{"compound": "Au", "space_group": "Fm-3m", "observed": "bulk modulus = 167 GPa", "method": "DFT (PBE)", "bulk modulus B [GPa]": 140}
{"compound": "sulvanite-type copper niobium selenide", "method": "revPBE", "V/N [Å^3/atom]": 24.4}
{"compound": "Cr3Si-type trimolybdenum silicide", "observed": "volume = 14.58 Å³/atom (diffraction)", "method": "revTPSS", "V/N [Å^3/atom]": 14.4}
{"compound": "Mn3Sn", "space_group": "P63/mmc", "observed": "ordered moment = 3 μB (for Mn, by neutron diffraction)", "method": "r²SCAN0", "Mn spin moment [μ_B]": 4.52}